Task: estimate the GGA-PBE result for rhombohedral InCuC₂O₆ [#148].
Answer: calculated minimum vertical band gap 0.280 eV

Task: estimate the SevenNet-l3i5 (machine-learned potential) result for FeCdSb2S2 [Pm].
Answer: lowest zone-centre optic mode frequency (negative when imaginary) 51.79 cm⁻¹

Q: What does GGA-PBEsol give for monoclinic Sc₂Cu₂S₃Se [#5] (-1% uniaxial strain along [100])?
A: The lattice constant a is 12.36 angstrom, the lattice parameter b is 5.535 angstrom, the unit-cell parameter c is 5.363 angstrom, the theoretical density is 3.890 g/cc, the mean nearest-neighbour distance is 2.335 angstrom and the smallest first-neighbour distance of copper is 2.273 angstrom.

Task: estimate the GGA-PBE result for rhombohedral SnMn₂CdO₆ [#146] (on the lattice of CoMn2SnO6).
Answer: mean nearest-neighbour distance 1.980 angstrom and average of the 6 shortest interatomic distances from the Cd site 2.312 angstrom

Task: estimate the r²SCAN result for Cu2CdTiS4 [I-42m] (remark: without LO-TO splitting).
Answer: highest-frequency Γ mode without LO–TO splitting 411 cm⁻¹

Task: estimate the LDA result for NiB [Cmcm] (-0.75% uniaxial strain along [001]).
Answer: DOS within ~0.2 eV of EF 0.271 states/eV per atom, ⟨vF⟩ 4.874 10⁵ m/s, strain energy per atom 0.433 meV atom⁻¹ and uniaxial stress (+ tensile, − compressive) -2.171 GPa

Task: estimate the LDA result for cubic Ag₃ScC [#221].
Answer: DOS within ~0.2 eV of EF 0.827 states/eV per atom

Q: What does BLYP give for rhombohedral GaInO₃ [#148]?
A: The volume per atom is 12 Å^3/atom.
In experiments on GaInO3 (P63/mmc), the volume is 11.42 Å³/atom (diffraction).

Task: estimate the r²SCAN result for γ-HMnO₂ [#14] (at 8 GPa).
Answer: volume per atom 8 Å^3/atom
In the lab, HMnO2 (P21/c) at ambient pressure shows a volume of 8.45 Å³/atom (diffraction).

Q: What does GGA-PBE give for rhombohedral Ag₂Li₇N₃ [#166]?
A: The elastic constant C13 is 21.79 GPa, the elastic constant C33 is 220.9 GPa and the elastic constant C44 is 23.22 GPa.

Task: estimate the revPBE result for Si2CGe [R3m] (+1.5% uniaxial strain along [11-20], other dimensions held).
Answer: calculated band gap 0.0 eV

Task: estimate the GGA-PBE result for MgZn3O4 [Cm] (+4.5% biaxial strain in the (001) plane).
Answer: lattice constant a 12.49 angstrom, lattice parameter b 3.441 angstrom, unit-cell parameter c 5.526 angstrom, theoretical density 4.630 g/cc, mean nearest-neighbour distance 2.015 angstrom and smallest first-neighbour distance of oxygen 1.999 angstrom

Task: estimate the PBE+D4 result for triclinic Zn₄Te₂SSe [#1].
Answer: hole effective mass (harmonic mean over directions) 0.218 m₀

Q: What does LAK give for lonsdaleite silicon (remark: without LO-TO splitting)?
A: The highest-frequency Γ mode without LO–TO splitting is 521 cm⁻¹.
Measurements on Si (P63/mmc) find a highest zone-centre phonon of 516 cm⁻¹ (4-layer polytype, powder, Raman at room temperature).

Q: What does r²SCAN+D3(BJ) give for trigonal Al₃P₂Sb [#156]?
A: The volume per atom is 23 Å^3/atom.

Task: estimate the GFN1-xTB (tight binding) result for B1 aluminum arsenide.
Answer: E − EWZ -84.44 meV atom⁻¹

Task: estimate the r²SCAN+rVV10 result for cubic AlFeLa₂O₆ [#225] (at 7.5 GPa).
Answer: volume per atom 11 Å^3/atom

Task: estimate the PBE+U result for Cr3P2O8 [P21/c].
Answer: formation enthalpy -2.5 eV atom⁻¹

Task: estimate the r²SCAN+D3(BJ) result for monoclinic Hg₃K₂Si₂S₈ [#5].
Answer: volume per atom 25 Å^3/atom

Q: What does GGA-PBE give for trigonal GaSrSiH [#156]?
A: The lowest zone-centre optic mode frequency (negative when imaginary) is 121.0 cm⁻¹.

Q: What does MACE-MPA-0 (machine-learned potential) give for tetragonal TaBiCa₂O₆ [#87] (at 5 GPa)?
A: The volume per atom is 14 Å^3/atom.

Task: estimate the r²SCAN+D3(BJ) result for W2MoReS8 [P-6m2] (at 1 GPa).
Answer: lattice constant a 3.168 angstrom, unit-cell parameter c 24.21 angstrom, theoretical density 7.150 g/cc, mean nearest-neighbour distance 2.397 angstrom, smallest first-neighbour distance of tungsten 2.404 angstrom and largest W–ligand distance in the first coordination shell 2.405 angstrom

Task: estimate the MACE-MPA-0 (machine-learned potential) result for tetragonal KRbCl₂ [#123] (+0.5% uniaxial strain along [100]).
Answer: strain energy per atom 0.064 meV atom⁻¹ and uniaxial stress (+ tensile, − compressive) 0.117 GPa

Task: estimate the GGA-PBE result for Cd2STe [P-4m2] (+1.5% biaxial strain in the (110) plane) (remark: without LO-TO splitting).
Answer: highest-frequency Γ mode without LO–TO splitting 216 cm⁻¹